Simulation summary

compound & system & functional & atomic volume [A^3/atom] & experiment \\
\hline
2H-WSe$_{2}$ & biaxial ε$_{∥}$ = -3%, (0001) plane & r2SCAN+rVV10 & 19.7 & unstrained WSe2 (P63/mmc): volume = 20.15 Å³/atom (diffraction) \\